Calculated properties

## Mn3IrSi in P213, no spin
GGA-PBE results
mean atomic volume: 12.1 Å3/atom

## rhombohedral Bi$_{2}$LiNaO$_{6}$ in R3
HSE results
calculated min. direct gap: 1.69 eV

## trigonal Mg$_{5}$Se$_{4}$I$_{2}$ in P-3m1
r²SCAN+rVV10 results
mean atomic volume: 23.8 Å3/atom

## triclinic Pd$_{3}$As$_{5}$Br$_{21}$ in P-1
r²SCAN+rVV10 results
density ρ: 4.36 g cm⁻³
decomposition energy ΔE$_{d}$ (compound minus competing phases): 23 meV/atom
cohesive energy of the solid: 2.49 eV atom⁻¹

## cubic SnInPd in F-43m
r²SCAN results
ΔE$_{f}$: -0.44 eV atom⁻¹

## monoclinic Zr$_{4}$NiS$_{8}$ in C2/m, j: 0.2, double counting: fixed, kelvin: 600
PBEsol+DMFT at 600 K with J = 0.2 eV and a fixed double counting, paramagnetic results
energy gap from paramagnetic DMFT: 0.0 eV
mass enhancement m*/m from DFT+DMFT: 2.2
coefficient of the T-linear electronic heat capacity per formula unit in DMFT: 15.3 mJ/(mol K²)
maximum single-axis long-lived local moment of the paramagnetic phase from DMFT: 0.5 Bohr magnetons
largest DMFT instantaneous on-site magnetic moment (z component): 1.02 Bohr magnetons

## tetragonal MgO$_{2}$H$_{2}$ in I4$_{1}$/amd
vdW-DF-cx results
mean atomic volume: 6.5 Å3/atom
observed: MgO2H2 (P-3m1): volume = 8.15 Å³/atom (diffraction)

## Sr2Sm2Zr3F22 in C2/m
PBE0 results
density ρ: 3.31 g cm⁻³
decomposition energy ΔE$_{d}$ (compound minus competing phases): 28 meV/atom

## tetragonal Pb$_{2}$CsI$_{5}$ in I4/mcm
r²SCAN+rVV10 results
density ρ: 6.09 g cm⁻³
decomposition energy ΔE$_{d}$ (compound minus competing phases): 7 meV/atom
cohesive energy of the solid: 2.80 eV atom⁻¹

## trigonal Fe$_{2}$CdMgS$_{5}$ in P3m1
r²SCAN results
density ρ: 3.65 g cm⁻³
decomposition energy ΔE$_{d}$ (compound minus competing phases): 80 meV/atom
cohesive energy of the solid: 3.76 eV atom⁻¹

## β-PbO$_{2}$ in P4$_{2}$/mnm
r²SCAN+rVV10 results
net magnetic moment μ: 0.00 Bohr magnetons per atom

## monoclinic LaB$_{2}$N$_{3}$ in Cm
r²SCAN results
ΔE$_{f}$: -1.44 eV atom⁻¹

## orthorhombic LuAsSe in Pnma
r²SCAN results
ΔE$_{f}$: -1.53 eV atom⁻¹

## tetragonal Ta$_{2}$AcLaO$_{8}$ in I-4
r²SCAN results
density ρ: 8.05 g cm⁻³
decomposition energy ΔE$_{d}$ (compound minus competing phases): 24 meV/atom
cohesive energy of the solid: 7.34 eV atom⁻¹

## rhombohedral Ni$_{9}$Hf$_{2}$Sc in R-3m
r²SCAN results
ΔE$_{f}$: -0.46 eV atom⁻¹

## monoclinic Ra$_{2}$SiS$_{4}$ in P2$_{1}$/m
r²SCANh results
calculated min. direct gap: 4.36 eV
calculated E$_{g}$ (with SOC): 4.35 eV
density ρ: 4.97 g cm⁻³
decomposition energy ΔE$_{d}$ (compound minus competing phases): 5 meV/atom

## rhombohedral Al$_{4}$C$_{3}$ in R-3m
diffusion Monte Carlo on cohesion (with LDA's fixed nodes, against r²SCAN+rVV10) results
diffusion Monte Carlo correction to the cohesive energy: -0.17 eV atom⁻¹

## Ni5Ga3 in Cmmm
PBEsol+DMFT at 600 K with a fixed double counting results
smaller of the magnetic-ion shares of the valence and conduction band edge states in DMFT, taken as 0 when no gap exists or a wide band sets it: 0.0 %

## NiCrO(AsO4) in C2/c
HSE results
ΔE$_{f}$: -1.68 eV atom⁻¹

## BiVO4 in C2
GGA-PBE results
net magnetic moment μ: 0.00 Bohr magnetons per atom

## monoclinic MoB$_{2}$O$_{6}$ in P2
r²SCAN results
density ρ: 3.13 g cm⁻³
cohesive energy of the solid: 6.19 eV atom⁻¹

## monoclinic BiLu$_{4}$O$_{4}$I in P2/m
optB86b-vdW results
density ρ: 9.98 g cm⁻³
DOS at the Fermi level: 0.201 per eV per atom

## trigonal AlNi$_{2}$LiO$_{6}$ in P-31m, no spin
r²SCAN results
mean atomic volume: 10.3 Å3/atom

## Fe4NiP in P3m1
r²SCAN results
net magnetic moment μ: 1.82 Bohr magnetons per atom